HSE06 run on Sc2InAlO6 in R3 finished: calculated energy gap = 5.15 eV
PET-OMat-S (machine-learned potential) run on ordered InP0.6As0.4 in R3m, no. 160 finished: elastic tensor component C44 = 25.42 GPa
PBEsol run on β-Ge3N4 finished: crystallographic density Dx = 5.247 g cm⁻³, average nearest-neighbor distance = 1.837 Å, a-axis length = 8.057 Å, unit-cell edge length c = 3.084 Å, Ge–neighbour distance averaged over the 4 closest atoms = 1.841 Å; vs lab value: a = 8.038, c = 3.074 Å (β); Ge3N4 (hexagonal): density = 5.25 g/cm³ (powder, 298 K)
LDA run on VTi2HfO8 in Cmmm, no. 65, neutral vacancy on the oxygen sublattice (v_O) (next to 1 Hf and 2 Ti), simulation box of 24 atoms finished: avg. 1NN radial relaxation around the defect (+ outward, − inward) = 0.298 Å, greatest distance moved by any host atom = 0.419 Å
PBE run on CuLaOSe(1 0 0) surface in P4/nmm, no. 129, thickness t = 6.0 Å finished: calculated energy gap = 1.05 eV; vs lab value: bulk CuLaOSe (P4/nmm): band gap = 2.8 eV (powder, diffuse reflectance absorption edge)
LDA run on TiSiO4(1 0 0) surface in Cmmm, no. 65, thickness t = 6.2 Å finished: E_vac − E_CBM = 4.94 eV
LDA run on FeB-type HfSi in Pnma, (100) surface, 3.4 Å film (remark: doubtful) finished: work function φ = 2.99 eV
PBEsol run on GeCSi10 in Cm, no. 8 finished: DOS near EF (about ±0.4 eV) = 0.082 states/eV per atom, ΔE_mix vs. P-1 GeSi5 and P-1 CSi5 = 14.11 meV per atom
PBE run on Mo6PtAl in Pm-3 finished: V/N = 15.5 Å^3/atom
PBEsol run on Mo2ZrO8, two-dimensional (2D) nanosheet finished: valence band maximum below the vacuum level = 8.81 eV
r2SCAN run on InAlLi2Te4 in I-4, no. 82 finished: ω_max(Γ) of the simulation cell = 325.9 cm-1, ΔE_mix vs. I-42d LiInTe2 and I-42d LiAlTe2 = -0.768 meV per atom
MACE-MPA-0 (machine-learned potential) run on Zn2CaAsSb(11-20) surface in P3m1, no. 156, thickness t = 6.4 Å finished: surface energy γ = 0.54 J/m2
BLYP run on rock-salt ZrP (remark: doubtful: the k-mesh, or the interpolation on it, may be too coarse) finished: DOS near EF (about ±0.4 eV) = 0.491 states/eV per atom
PBE run on NiPdGe2(1 0 0) surface in Pmn2_1, no. 31, thickness t = 7.0 Å (remark: doubtful: it includes the strain energy of another functional's geometry) finished: surface energy γ = 1.21 J/m2
PBEsol run on Ba6LiNaN2 in P-6m2, no. 187 finished: a-axis length = 8.256 Å, unit-cell edge length c = 6.844 Å
vdW-DF-cx run on 1T-SnSe2 in P-3m1, sheet, 2 layers finished: E_vac − E_CBM = 5.41 eV; vs lab value: SnSe2 (P-3m1): electron affinity = 5.18 eV (n-type)
r2SCAN run on WTi in Cmmm, no. 65, manganese substitutional on titanium (MnTi), 1-in-16 replacement (remark: doubtful: it includes the strain energy of another functional's geometry) finished: substitution energy E_sub = -0.01 eV
PBEsol run on Si5C3Ge2(1 0 0) surface in C2, no. 5, thickness t = 11.4 Å finished: surface energy γ = 1.77 J/m2
PBE run on Sn2AuNi(11-20) surface in P-3m1, no. 164, thickness t = 4.2 Å finished: surface energy γ = 0.69 J/m2
PBE run on Hf3VSi4Ge4 in C222 (remark: doubtful: it includes the strain energy of another functional's geometry) finished: ΔE_mix vs. F222 VSiGe and F222 HfSiGe = 23.54 meV per atom
HSE06 run on diamond cubic Si(1 1 0) surface in Fd-3m, no. 227, 5.8 Å film with H-terminated surfaces finished: valence band maximum below the vacuum level = 5.30 eV
PBEsol run on InAgSTe(11-20) surface in R3m, no. 160, thickness t = 4.0 Å finished: surface energy γ = 0.17 J/m2
rev-vdW-DF2 run on graphite (C) in P6_3/mmc, no. 194, two-dimensional (2D) nanosheet, N = 3 layers finished: average nearest-neighbor distance = 1.423 Å, thickness excluding van der Waals radii = 6.652 Å, mean layer spacing = 3.325 Å
HSE03 run on ordered In0.6Al0.4P in Imm2, no. 44 finished: calculated maximum bandgap in the neighbourhood of the Fermi energy = 2.098 eV, calculated ε(lowest unoccupied) − ε(highest occupied) = 2.098 eV; vs lab value: In0.6Al0.4P (alloy, P63mc): band gap = 2.23 eV (nanostructure, 300 K, photoluminescence)
PBEsol run on ordered Si1.5Ge0.5C(1 0 0) surface in I-4m2, no. 119, thickness t = 4.9 Å finished: DOS near EF (about ±0.2 eV) = 0.293 states/eV per atom
LDA run on ordered WSe1.5Te0.5 in Pmn2_1, no. 31, two-dimensional (2D) nanosheet, thickness 1 layer (remark: doubtful) finished: E_vac − E_CBM = 3.59 eV
PBE run on TiHfNiFeO6 in R3, no. 146 finished: net magnetization = 0.44 μB per atom
RPBE run on ZnRu2Si(1 1 0) surface in P4/mmm, no. 123, thickness t = 8.2 Å finished: work function φ = 4.57 eV
r2SCAN run on NaAlSi in P4/nmm, (100) surface, 8.1 Å film (remark: doubtful: it includes the strain energy of another functional's geometry) finished: surface energy γ = 0.71 J/m2
PBE run on SnSi2Ge3 in P3m1, no. 156, neutral antisite tin on the silicon sublattice (SnSi) (site 2 of 2), supercell size: 24 atoms, reference: pure elements (remark: doubtful: it includes the strain energy of another functional's geometry) finished: ΔEf = 0.39 eV
PBE run on alpha-cristobalite-like CO2 in P41212 finished: calculated energy gap = 6.70 eV
PBE run on NiCoRu in P3m1, no. 156, gold substitutional on ruthenium (AuRu), 25% Au doping finished: a-axis length = 2.625 Å, unit-cell edge length c = 6.257 Å, mean dopant–neighbour distance over the 12 closest atoms = 2.647 Å, relative change in volume per atom = 3.350 %